{"formula": "CdSrICl3", "sg": "R3m", "xc": "PET-OMat-S (machine-learned potential)", "remark": "doubtful: it relaxed to a cell whose proportions differ from the given one's by over 8%", "wavenumber of the lowest-lying optical phonon at the Brillouin zone centre (negative if imaginary) [1/cm]": 34.71}
{"formula": "L10 PtMn", "case": "+1.6% uniaxial strain along [001]", "xc": "r²SCAN+rVV10", "average volume per atom [Å³ per atom]": 14.7, "observed": "unstrained PtMn (P4/mmm): volume 13.79 Å³/atom (diffraction)"}
{"formula": "ZrPtIn5", "sg": "P4/mmm", "xc": "r2SCAN meta-GGA", "mass density [g cm⁻³]": 9.198, "mean nearest-neighbour (NN) spacing [Å]": 2.872, "lattice constant a [Å]": 4.627, "unit-cell edge length c [Å]": 7.254, "mean bond length between the Pt site and its 8 nearest neighbours [Å]": 2.770}
{"formula": "GeGaAsSe", "sg": "P3m1", "xc": "HSE06+D3(BJ)", "theoretical smallest valence-to-conduction band gap at the same k-point [eV]": 1.179, "directional harmonic mean hole mass ⟨1/m_h*⟩⁻¹ [m_0]": 0.269}
{"formula": "BaSrAuSb", "sg": "F-43m", "xc": "DFT (PBEsol)", "remark": "doubtful", "average ε_∞": 23.33, "orientationally averaged refractive index in the long-wavelength limit": 4.830}
{"formula": "TiAgF6", "sg": "P-1", "case": "+1% biaxial strain in the (001) plane", "xc": "HISS", "average volume per atom [Å³ per atom]": 16.2, "observed": "unstrained TiAgF6 (P-1): volume 14.10 Å³/atom (diffraction)"}
{"formula": "Ge5Pb3C6", "sg": "Cm", "xc": "PET-MAD-S 1.6 (machine-learned potential)", "average volume per atom [Å³ per atom]": 17.2}
{"formula": "PdNiGe", "sg": "P4/nmm", "case": "+1.5% uniaxial strain along [110]", "xc": "r²SCAN+rVV10", "D(E) averaged from about 0.2 eV below to about 0.2 eV above E_F [states/eV per atom]": 0.161, "elastic strain energy [meV atom⁻¹]": 1.922, "tension-positive uniaxial stress [GPa]": 3.025}
{"formula": "CsLiPdF6", "sg": "P312", "xc": "DFT (PBEsol)", "wavenumber of the lowest-lying optical phonon at the Brillouin zone centre (negative if imaginary) [1/cm]": 48.15, "average ε_∞": 2.389, "orientationally averaged refractive index in the long-wavelength limit": 1.546, "optical anisotropy Δn (n_e − n_o)": -0.018}
{"formula": "MgCd2WO6", "sg": "R3", "xc": "r2SCAN meta-GGA", "wavenumber of the lowest-lying optical phonon at the Brillouin zone centre (negative if imaginary) [1/cm]": 43.96, "average ε_∞": 4.904, "orientationally averaged refractive index in the long-wavelength limit": 2.215, "optical anisotropy Δn (n_e − n_o)": -0.038}
{"formula": "SC16 GaAs", "sg": "Pa-3", "case": "+3% uniaxial strain along [001]", "xc": "r2SCAN meta-GGA", "mass density [g cm⁻³]": 5.593, "mean nearest-neighbour (NN) spacing [Å]": 2.420, "shortest As–neighbor distance in the first coordination shell [Å]": 2.420, "maximum first-shell As–neighbour separation r_max [Å]": 2.547, "avg. transverse strain ε_T [%]": -0.564, "observed": "unstrained GaAs (zincblende, F-43m): density 5.32 g/cm³ (300 K)"}
{"formula": "MgZrIrIn", "sg": "F-43m", "xc": "HISS", "theoretical smallest valence-to-conduction band gap at the same k-point [eV]": 1.978}